Simulation summary

When Ga3Al4P6As [R3m] is calculated with HSE06, the E_f is -0.6 eV atom⁻¹.
We ran GW (G₀W₀@r2SCAN) on Mg2Cd3S2Te3 [R3m, rhombohedral] (lattice fixed to that of Mg2Zn3S2Te3) and found that its computed min. direct gap is 1.645 eV.
We ran PBEsol on AgInSiSe4 [I-4, tetragonal] (remark: without LO-TO splitting) and found that its ω_max(Γ) is 407 1/cm.
We ran r2SCAN on Pb3MoO6 [C2/m] and found that its electron band mass is 0.70 mₑ.
As measured, Kr (solid, Fm-3m) has a band gap of 11.7 eV (20 K, optical absorption). We ran GW (G₀W₀@HSE06) on krypton [P63/mmc, hexagonal] and found that its computed min. direct gap is 11.81 eV and its median of the energy distribution of optical transitions is 17.49 eV.
When Li4Ag [I4/m, tetragonal] is calculated with SevenNet-l3i5 (machine-learned potential), the E_f is -0.1 eV atom⁻¹.
When YNi7Al4 [Pm, monoclinic] is calculated with r2SCAN+rVV10, the density of states within about 0.4 eV of the Fermi energy is 0.460 states/eV per atom.
We ran BEEF-vdW on Pd3Ge [Pmmn, orthorhombic] and found that its reflectance at 589 nm is 58.11 %, its refractive index at a wavelength of 589 nm is 2.438, its optical extinction coefficient at a wavelength of 589 nm is 3.385, its refractive index at a wavelength of 193 nm is 1.461 and its optical extinction coefficient at a wavelength of 193 nm is 1.815.
When Hf6CrSn2 [P-62m, hexagonal] (ε_biax = +2.4% in the (10-10) plane) is calculated with PBEsol, the reflectance at 589 nm is 51.47 %, the refractive index at a wavelength of 589 nm is 3.475, the optical extinction coefficient at a wavelength of 589 nm is 2.935, the refractive index at a wavelength of 193 nm is 1.745 and the optical extinction coefficient at a wavelength of 193 nm is 2.303.
We ran r2SCAN+D3(BJ) on sulfur(IV) oxide [Aea2, orthorhombic] (+2% uniaxial deformation along [010], cell otherwise fixed) and found that its harmonic mean of the directional hole effective masses is 1.920 mₑ, its strain energy is -0.051 meV per atom and its axial stress under uniaxial loading (tensile positive) is 0.416 GPa.
When Mg2CoO3 [Immm, orthorhombic] is calculated with r2SCAN (remark: not the ground state; doubtful: a reported test of magnetic order or of stability may not show what is said of it), the maximum site-projected spin moment is 2.607 Bohr magnetons.
In the lab, W (Im-3m) shows a volume of 15.85 Å³/atom (298 K, diffraction). When W [Im-3m] is calculated with rev-vdW-DF2, the V/N is 16 Å^3/atom.
When Sc5FeAg4 [P4/mmm, tetragonal] is calculated with PBEsol, the V/N is 18 Å^3/atom.
We ran optB86b-vdW on WC2 [R-3m] (on the lattice of WB2) and found that its computed electronic band gap is 0.0 eV.
We ran r2SCAN+D4 on C6H8N10O10 [P-1] (-0.5% biaxial strain in the (001) plane) and found that its computed min. direct gap is 2.729 eV.
In experiments on SiO2 (P3221), the volume is 12.56 Å³/atom (diffraction). When pyrite-type silicon dioxide is calculated with HSE06, the V/N is 7 Å^3/atom.